[PBE] MgCaGe(110) (F-43m, #216), d_slab = 14.4 Å: electron affinity = 2.99 eV
[HSE06@PBE] anosovite-type tantalum(V) nitride(010), d_slab = 10.2 Å: E_vac − E_VBM = 6.86 eV; vs measured: Ta3N5 (orthorhombic, Cmcm): ionisation energy 6.2 eV (nanostructure, UPS)
[r2SCAN+D3(BJ)] ordered Rb0.5K0.5H (R-3m, #166), neutral H_{i}, 28-site supercell: M_tot per cell = 1 Bohr magnetons, maximum atom-resolved spin moment = 0.033 Bohr magnetons
[GFN1-xTB (tight binding)] Si (silicon), two-dimensional (2D) nanosheet: mean 2D Young's modulus = 57.33 N/m
[r2SCAN0] LiInTe2 (lithium indium telluride) (P3m1, #156), neutral V_{In}, 36-site supercell (remark: doubtful): M_tot per cell = 1 Bohr magnetons, maximum atom-resolved spin moment = 0.112 Bohr magnetons
[rSCAN] NaYS2 (sodium yttrium sulfide) (R-3m, #166), (11-20) surface, d_slab = 9.8 Å: electron affinity = 2.75 eV
[PBEsol] Sr2CN2Cl2 (C2/m), (100) surface, 9.5 Å film: specific surface energy = 0.72 J m-2
[PBEsol] CuNiCo(11-20) (P3m1, #156), d_slab = 3.7 Å: density of states within about 0.2 eV of the Fermi energy = 1.307 states/eV per atom, spin polarisation in the vicinity of the Fermi level = -74.06 %, maximum atom-resolved spin moment = 1.891 Bohr magnetons
[PBE] Be (beryllium) (P6_3/mmc, #194), (11-20) surface, d_slab = 13.6 Å: work function Φ = 3.89 eV; vs measured: Be (P63/mmc): work function 4.98 eV
[LDA] β-yttrium pyrosilicate(110), d_slab = 10.8 Å: electron affinity = 2.61 eV
[r²SCAN] AlSb (F-43m), (110) surface, 10.9 Å film: average nearest-neighbor distance = 2.660 Å, height difference between the highest and lowest nuclei in the film = 9.240 Å, shortest nearest-neighbor distance = 2.639 Å
[GFN1-xTB (tight binding)] Si7C (P-43m, #215): density of states within about 0.4 eV of the Fermi energy = 0.207 states/eV per atom
[MACE-MPA-0 (machine-learned potential)] NiCuAl (I4mm), (110) surface, 6.2 Å film: specific surface energy = 1.38 J m-2
[PBE] Fe (iron) (Fd-3m, #227), (001) surface, d_slab = 4.4 Å: density of states within about 0.2 eV of the Fermi energy = 1.212 states/eV per atom, spin polarisation in the vicinity of the Fermi level = -39.01 %, maximum atom-resolved spin moment = 2.899 Bohr magnetons
[PBE] ordered Sn0.75Si0.25C (P-43m, #215): empirical Vickers hardness estimate = 15.08 GPa, longitudinal sound velocity vl (polycrystalline) = 6.722 km/s, transverse wave speed cT in a polycrystalline solid = 4.048 km/s, Debye characteristic temperature from elastic data = 543.8 K
[optB86b-vdW] ordered In0.25Ga0.75N(010) (Cm, #8), d_slab = 6.5 Å: electron affinity = 4.61 eV
[RPBE] ordered Sb2S1.5Te1.5, neutral S_{Sb} (next to 2 S and 4 Te) in a sheet, 20-atom cell, μi = μi(pure element) (remark: doubtful: it includes the strain energy of another functional's geometry): E_f = 1.00 eV
[PBE] FeCo(100) (C2/m, #12), d_slab = 16.9 Å: calculated VBM–CBM gap = 0.00 eV; vs measured: bulk FeCo (phase not stated): band gap 0 eV (metallic, no gap)
[PBEsol] Ta2ZrC3 (I4/mmm, #139): atomic volume = 11.5 Å³/atom
[HSE06@PBE] B2NP(11-20) (R3m, #160), d_slab = 8.6 Å: E_vac − E_VBM = 5.29 eV
[PBE+D3] α-cadmium sulphate(100), d_slab = 9.9 Å: specific surface energy = 0.63 J m-2
[PBE+D3(BJ)] ordered Hf0.5Ti0.5SSe (Cm, #8), two-dimensional (2D) nanosheet, 2 ML (remark: doubtful): density of states within about 0.2 eV of the Fermi energy = 0.090 states/eV per atom
[SCAN] rock-salt lead(II) selenide: atomic volume = 29.1 Å³/atom; vs measured: volume 28.45 Å³/atom (120 K, diffraction)
[HSE06@PBE] AlGaInN3(001) (P2_1, #4), d_slab = 4.9 Å: E_vac − E_VBM = 6.60 eV